Calculated properties

monoclinic AsNbP2TaW [No. 8] / DFT-PBE (remark: doubtful: it includes the strain energy of another functional's geometry) / formation energy per atom: -0.62 eV per atom
Ta2WN3 [R32] / DFT (LDA) / bulk elastic modulus: 396 GPa
nantokite (ClCu), uniaxial [001] strain of +2% / MACE-MPA-0 (machine-learned potential) / strain-induced change in total energy: 0.416 meV per atom / tension-positive uniaxial stress: 0.341 GPa
rock-salt TaC [Fm-3m] / DFT (LDA) / C44: 193.8 GPa / ν_VRH: 0.226 / aggregate compressional wave velocity VP: 6.818 km/s / transverse acoustic velocity vT in polycrystalline form: 4.057 km/s / θD from elastic constants: 605.9 K [experiment: C44 = 153 GPa (B1, single crystal, ultrasonics), Poisson's ratio = 0.24 (experiment of Brown et al. 1966), Debye temperature = 616 K (calorimetric, per gram-atom of alloy, low-temperature heat capacity)]
orthorhombic NiS [No. 36] / DFT-PBEsol (remark: doubtful) / formation energy per atom: -0.37 eV per atom [experiment: NiS (millerite, R3m): formation enthalpy = -82 kJ/mol (298.15 K)]
trigonal ordered Ge0.5Si0.5C [No. 156], under biaxial strain of +3.6% in the (11-20) plane, other dimensions fixed / DFT-HSE06 / calculated Eg: 2.82 eV
GeBi2S2Te2 [R3m] / DFT (LDA) / N(E) within ~0.2 eV of EF: 0.134 states/eV per atom
trigonal ordered W0.5Mo0.5Al5 [No. 149] / EAM (force field) (remark: without LO-TO splitting) / maximum zone-center phonon frequency (no LO-TO splitting): 280 cm-1
SnZrSi2O8 [I-4m2] / DFT-PBEsol / reciprocal of the direction-averaged inverse hole effective mass: 2.263 m₀ / Hill shear modulus: 94.94 GPa / Hill Young's modulus EH: 247.4 GPa / C11: 379.2 GPa / C12: 59.45 GPa
Ga4InN5 [R-3m], +1% biaxial strain in the (0001) plane / PBE+D3 / electron band mass: 0.22 m₀
tetragonal AgNiO4Ta [No. 95] / PBE+U / largest local spin magnetic moment μ_spin: 1.800 Bohr magnetons
tetragonal AsTa [No. 109] / DFT-PBEsol / Hill shear modulus: 95.88 GPa / Hill Young's modulus EH: 246.5 GPa / C11: 305.0 GPa / C12: 170.4 GPa / C13: 133.7 GPa / C33: 253.9 GPa
cubic O6PbSr2Zr [No. 225] / MACE-MPA-0 (machine-learned potential) / lowest zone-centre optic mode frequency (negative when imaginary): -189.9 cm-1
trigonal ordered Mg0.25Cd0.75Te [No. 156] / DFT-PBE / bulk elastic modulus: 35 GPa
Ca2GeCrO5 [Cm] / DFT-r2SCAN / largest local spin magnetic moment μ_spin: 3.720 Bohr magnetons
monoclinic ordered Sn0.5Si0.5O2 [No. 14], uniaxial [100] strain of +2% / DFT (LDA) / average volume per atom: 9.8 Å^3/atom
cubic AuSiV6 [No. 200] / DFT-r2SCAN / N(E) within ~0.2 eV of EF: 0.907 states/eV per atom / spin polarisation of the electronic states near the Fermi level: -3.88 % / largest local spin magnetic moment μ_spin: 0.440 Bohr magnetons
orthorhombic BiClSe [No. 62], under 1.5 GPa pressure / DFT-PBE / lowest zone-centre optic mode frequency (negative when imaginary): 16.26 cm-1 / direction-averaged optical dielectric constant: 7.169 / direction-averaged n(0): 2.678
tetragonal N2NbZr [No. 123], keeping the HfZrN2 lattice / DFT-r2SCAN (remark: doubtful: the k-mesh, or the interpolation on it, may be too coarse) / N(E) within ~0.2 eV of EF: 0.472 states/eV per atom / ⟨vF⟩: 7.812 10⁵ m/s
hexagonal ordered NiS0.5Se0.5 [No. 187], under 1.5 GPa pressure / SCAN / N(E) within ~0.2 eV of EF: 0.591 states/eV per atom / ⟨vF⟩: 3.866 10⁵ m/s
Bi2NiTe4, isolated sheet / vdW-DF / work function Φ: 4.25 eV
orthorhombic CoGe3Pd5 [No. 38] / WC / N(E) within ~0.2 eV of EF: 0.495 states/eV per atom
tetragonal GeS4Sb2 [No. 119] / DFT-r2SCAN (remark: doubtful: it includes the strain energy of another functional's geometry) / formation energy per atom: -0.15 eV per atom
hexagonal N6NbTa5 [No. 174] / DFT-PBE / a-axis length: 5.229 Å / length of lattice vector c: 5.844 Å / mass per unit volume: 12.98 g/cm3 / average nearest-neighbor distance ⟨dNN⟩: 2.092 Å